How well do first-principles methods describe Ir3Ge7-type Mo3Sb7?

C12
- calculated, DFT-r2SCAN: 86.1 GPa
- experiment: 87 GPa (300 K, resonant ultrasound spectroscopy)
- experiment: 83 GPa (cubic, single crystal, 300 K, inelastic x-ray scattering group velocities)

Lattice constant a
- calculated, r²SCAN0: 9.525 Å
- calculated, DFT-PBE: 9.662 Å
- calculated, HSE06+D3: 9.39 Å
- calculated, DFT-HSE06: 9.544 Å
- calculated, DFT-PBEsol: 9.54 Å
- calculated, DFT-r2SCAN: 9.62 Å
- calculated, r²SCAN+rVV10: 9.585 Å
- calculated, vdW-DF3-opt2: 9.619 Å
- calculated, PBE+D3: 9.536 Å
- calculated, PBE0: 9.541 Å
- calculated, r²SCANh: 9.582 Å
- calculated, rev-vdW-DF2: 9.629 Å
- calculated, MS2: 9.555 Å
- calculated, RPBE: 9.721 Å
- experiment: 9.591 Å (Ir3Ge7 type)
- experiment: 9.551 Å (cubic Ir3Ge7-type, powder X-ray diffraction)

Bulk modulus
- calculated, DFT-r2SCAN: 116 GPa
- experiment: 117 GPa (300 K, resonant ultrasound spectroscopy)
- experiment: 112 GPa (cubic, single crystal, 300 K, inelastic x-ray scattering group velocities)

C11
- calculated, DFT-r2SCAN: 176 GPa
- experiment: 178 GPa (300 K, resonant ultrasound spectroscopy)
- experiment: 172 GPa (cubic, single crystal, 300 K, inelastic x-ray scattering group velocities)

Debye temperature
- calculated, PBE0: 277 K
- calculated, optB86b-vdW: 300 K
- calculated, r²SCANh: 294 K
- calculated, DFT (LDA): 313 K
- calculated, PBE+D3: 306 K
- calculated, DFT-PBE: 296 K
- calculated, vdW-DF-cx: 304 K
- calculated, r²SCAN+rVV10: 307 K
- calculated, DFT-PBEsol: 308 K
- calculated, HSEsol: 315 K
- calculated, DFT-r2SCAN: 304 K
- calculated, DFT-HSE06: 308 K
- calculated, OFR2: 301 K
- calculated, MS2: 310 K
- experiment: 283 K (polycrystal, calorimetric, relaxation calorimetry)

Electron-phonon coupling
- calculated, PBEsol + spin-orbit coupling: 0.89
- calculated, DFT-r2SCAN: 1.24
- experiment: 0.57 (polycrystal, by McMillan's formula, McMillan equation)

C44
- calculated, DFT-r2SCAN: 65.7 GPa
- experiment: 68 GPa (300 K, resonant ultrasound spectroscopy)
- experiment: 65 GPa (cubic, single crystal, 300 K, inelastic x-ray scattering group velocities)

Superconducting temperature
- calculated, PBEsol + spin-orbit coupling, by Allen and Dynes formula: 8.1 K
- calculated, PBEsol + spin-orbit coupling: 7.5 K
- calculated, r²SCAN, by McMillan's formula: 10 K
- calculated, PBEsol + spin-orbit coupling, by McMillan's formula: 7.8 K
- calculated, r²SCAN, by Allen and Dynes formula: 11 K
- calculated, DFT-r2SCAN: 10 K
- experiment: 2.3 K
- experiment: 2.35 K (in the slightly tetragonal phase below 53 K, by heat capacity, on a single crystal)
- experiment: 2.2 K (Ir3Ge7 type)
- experiment: 2.31 K

Resistivity at 300 K
- calculated, PBEsol + spin-orbit coupling: 250 μΩ cm
- calculated, DFT-r2SCAN: 250 μΩ cm
- experiment: 160 μΩ cm (cubic Ir3Ge7-type, 295 K, electrical transport)